According to r²SCAN, Mo3S4Se2 [P3m1] (lattice fixed to that of Zr3S4Se2) has a magnetic moment of 0.67 μB/atom.
At the AM05 level, Ni4CaSiP2 [P4/mmm] shows a formation energy of -0.75 eV/atom.
According to LDA, InAlS2 [Cc] (remark: doubtful) has a volume of 22.1 Å³/atom.
At the evGW@r2SCAN level, Al5GaP6 [P-4m2] (at p = 3 GPa) shows a calculated smallest direct gap of 2.448 eV.
According to PBEsol, W8TaZr [P-1] has a formation energy of 0.00 eV/atom.
At the LDA level, Hf3VP4 [P3m1] shows a volume of 16.2 Å³/atom.
At the r²SCAN level, BaO3 [Aea2] (at p = 10 GPa) shows a lowest optical phonon at the zone centre (negative if imaginary) of -69.84 cm⁻¹, a mean electronic relative permittivity of 3.217 and a long-wavelength refractive index (mean over directions) of 1.794.
At the SCAN+rVV10 level, RuMnScSi2 [I-4m2] shows a density of states within about 0.4 eV of the Fermi level of 0.348 states/eV per atom, a spin polarisation near the Fermi level of 15.80 % and a largest spin moment on one atom of 3.028 μB.
At the LDA level, TiCs2F4Cl2 [C2/m] (at p = 1 GPa) shows a calculated smallest direct gap of 3.144 eV.
According to r²SCAN, cubic zinc peroxide (ε_biax = +2% in the (001) plane) has a volume of 9.9 Å³/atom.
At the HSE06 level, GaHg2AgS4 [I-42m] (ε_biax = -1% in the (001) plane) shows a lattice constant a of 5.793 Å, a lattice constant c of 11.30 Å, a density of 6.192 g/cm³, a mean distance to the nearest neighbour of 2.393 Å, a shortest distance from Hg to its first shell of neighbours of 2.555 Å and a longest distance from Hg to its first shell of neighbours of 2.555 Å.
According to PBEsol+D3(BJ), AlNaCs2H6 [Fm-3m] has a calculated band gap of 1.96 eV.
According to HSE06, LuSbO4 [C2/c] has a volume of 12.0 Å³/atom.
At the GW (G0W0@PBEsol) level, SbN9 [R-3] shows a calculated band gap of 4.51 eV.
At the PBEsol level, GaFe5 [C2/m] (under uniaxial strain of +1.6% in the [010] direction) shows a magnetic moment of 1.83 μB/atom.
In the lab, unstrained AlSb (zincblende, F-43m) shows a band gap of 1.62 eV. At the HSE06 level, aluminum antimonide (+1.5% biaxial strain parallel to (110), zero out-of-plane strain) shows a calculated band gap of 1.72 eV.
In experiments on Ni2B (I4/mcm) at ambient pressure, a = 4.977, c = 4.235 Å (powder XRD). In experiments on Ni2B (tetragonal, I4/mcm) at ambient pressure, the density is 8.05 g/cm³ (theoretical density). At the r²SCAN level, dinickel boride [I4/mcm] (at p = 4.5 GPa) shows a lattice constant a of 4.905 Å, a lattice constant c of 4.187 Å, a density of 8.455 g/cm³, a mean distance to the nearest neighbour of 2.100 Å, a shortest distance from Ni to its first shell of neighbours of 2.103 Å and a longest distance from Ni to its first shell of neighbours of 2.667 Å.
According to PBEsol+SOC, NiCuBa2O4 [C2/m] (-3% biaxial strain parallel to (001), zero out-of-plane strain) has a magnetic moment of 0.12 μB/atom.
According to BEEF-vdW, NiCoV10 [C2/m] has a calculated band gap of 0.00 eV.
At the SevenNet-0 (machine-learned potential) level, MgSb2 [I4_122] shows a formation energy of -0.10 eV/atom.
According to r2SCAN+D3(BJ), As2Sb2S3Te3 [R-3m] (remark: without LO-TO splitting) has a highest zone-center phonon of 270 cm-1.
At the PBEsol level, Cu3Ti [I4/mmm] (lattice fixed to that of TiAl3) shows a magnetic moment of 0.13 μB/atom.
At the r²SCAN level, GaInScY [F-43m] shows a volume of 22.7 Å³/atom.
According to PBEsol, NiRhLaP2 [I-4m2] has a lattice constant a of 4.024 Å, a lattice constant c of 9.697 Å, a density of 7.668 g/cm³ and a mean distance to the nearest neighbour of 2.501 Å.